Simulation summary

r²SCAN run on trigonal BaBi2O6 in P-31m, trigonal, (10-11) facet, film thickness 14.8 Å finished: surface energy = 0.7 J/m2
HSE06 run on monoclinic ZrTaW2C4 in P2_1/m, monoclinic, (0 1 0) facet, film thickness 7.8 Å finished: calculated band gap = 0.0 eV
HSE06+D3 run on TiS3 in P21/m finished: lattice constant a = 4.945 Å, lattice constant b = 3.378 Å, lattice constant c = 8.901 Å, density = 3.242 g/cm³, mean distance to the nearest neighbour = 2.226 Å, β of the conventional cell = 96.97 ° [measured: a = 4.973, b = 3.405, c = 8.815 Å (powder XRD at room temperature, on the paper's own axes), density 3.25 g/cm³ (x-ray)]
PBEsol run on orthorhombic Bi3InS6 in Cmc2_1, orthorhombic, phosphorus at the sulfur position (site 1 of 4), 1-in-24 replacement finished: calculated widest gap near the Fermi level = 1.004 eV, calculated gap between filled and empty levels = 0.055 eV